DFT results

When Fe10O11 in #2 is calculated with r²SCAN+U, the magnetic moment is 0.00 μB per atom.
We ran r²SCAN+rVV10 on AgRh(SO4)2 in C2/m and found that its modulus of rigidity is 32 GPa and its tensile modulus is 83 GPa.
When a (105)-oriented surface of WRu5Si4 in #123 is calculated with DFT-r2SCAN, the γ_surf is 2.09 J m-2.
We ran DD-r²SCANH with spin-orbit coupling on Rb3AuGe4 in #59 and found that its difference between the lowest direct and fundamental band gaps (E_dir − E_g) in DD-r2SCANH is 0.20 eV.
We ran DFT-r2SCAN on Ba3Sn2 in #127 and found that its average volume per atom is 43.2 Å3/atom.
We ran DFT-r2SCAN on Sc2Mn3Cu9As7 in #174 and found that its modulus of rigidity is 39 GPa and its tensile modulus is 104 GPa.
When Cu7Mn11O24 in #1 is calculated with r²SCAN+U+rVV10, the enthalpy of formation is -1.58 eV/atom.
When TaNbO4 in #80 is calculated with G0W0 with the Bethe-Salpeter equation (from r²SCAN) (remark: estimated for the indirect exciton, with the direct one at 1.03 eV), the calculated E_g^opt (G0W0+BSE) is 0.80 eV.
In the lab, Ti2Pd3 (Cmcm) shows a volume of 15.33 Å³/atom (diffraction). When Ti2Pd3 in #63 is calculated with DFT-r2SCAN, the average volume per atom is 15.4 Å3/atom.
We ran DFT-r2SCAN on the (102) surface of Mn2Al in I4/mmm and found that its work function is 4.26 eV.
When ScSbTe3 in #62 is calculated with DFT-r2SCAN, the calculated band gap E_g is 0.90 eV.
When SrTe (Fm-3m) is measured, the bulk modulus is 40 GPa. We ran the RPA on the bulk modulus (on r²SCAN's orbitals) on rock-salt SrTe and found that its bulk modulus in the random-phase approximation is 37 GPa.
We ran DFT-PBEsol on the (310) surface of Nb4CoSi in P4/mcc (no spin) and found that its work function is 4.17 eV.
We ran DFT-r2SCAN on ZrBeB in #187 and found that its density is 5.23 g/cm3, its E_hull (compound itself excluded from the hull) is 19 meV atom⁻¹, its atomization energy per atom is 5.86 eV/atom and its density of states at the Fermi level is 0.35 per eV per atom.
When a (112)-oriented surface of PdPt3 in #139 is calculated with DFT-r2SCAN, the γ_surf is 1.66 J m-2.
We ran DFT-r2SCAN on Mn3B in #63 and found that its modulus of rigidity is 117 GPa and its tensile modulus is 261 GPa.
We ran DFT-r2SCAN on Fe5GaAl4 in #123 and found that its average volume per atom is 12.8 Å3/atom.
When Sc6GeS4 in #63 is calculated with DFT-r2SCAN, the average volume per atom is 18.8 Å3/atom.
When MgCdTi2O6 in #146 is calculated with DFT-r2SCAN, the average volume per atom is 11.0 Å3/atom.
We ran DFT-r2SCAN on half-Heusler ZrNiPb and found that its density is 9.97 g/cm3, its E_hull (compound itself excluded from the hull) is -121 meV atom⁻¹ and its atomization energy per atom is 4.89 eV/atom.
When LiV4O5F7 in #1 is calculated with the RPA on the spins' coupling (on r²SCAN+U's orbitals) (remark: too small to rank the orders), the energy of antiparallel relative to parallel spins in the random phase approximation is -1 meV per magnetic atom.
When the (110) surface of MgBeSe2 in I-42d is calculated with DFT-r2SCAN, the γ_surf is 0.51 J m-2.
When Mg4NiPd3 in #166 (spin polarization neglected) is calculated with DFT-r2SCAN, the average volume per atom is 15.2 Å3/atom.
We ran DFT-r2SCAN on a (110)-oriented surface of Mn2FeSi in #216 and found that its γ_surf is 2.07 J m-2.
When Dy4Mg3Co2 in #10 is calculated with DFT-r2SCAN, the average volume per atom is 23.8 Å3/atom.
When Zr2ZnN in #194 is calculated with DFT-r2SCAN, the compression modulus is 137 GPa.
When Mn3O4 (I41/amd) is measured, the volume is 11.16 Å³/atom (diffraction). We ran DFT-r2SCAN on hausmannite (Mn3O4) and found that its average volume per atom is 11.1 Å3/atom.
We ran G₀W₀@r²SCAN, before the exciton on Ca6N3ClF2 in #164 and found that its calculated G₀W₀ quasiparticle gap (excitonic effects neglected) is 3.67 eV.
We ran the RPA on the spins' coupling (on r²SCAN+U's orbitals) on Fe2P2O7 in P-1 (remark: too small to rank the orders) and found that its energy of antiparallel relative to parallel spins in the random phase approximation is -1 meV per magnetic atom.
We ran DFT-r2SCAN on Ca2YSe3 in #164 and found that its enthalpy of formation is -2.21 eV/atom.
When NaGdTi2O6 in Pmn21 is calculated with r²SCAN+U, the modulus of rigidity is 91 GPa and the tensile modulus is 232 GPa.
When a (010)-oriented surface of MoRu2 in #63 is calculated with DFT-r2SCAN, the work function is 4.43 eV.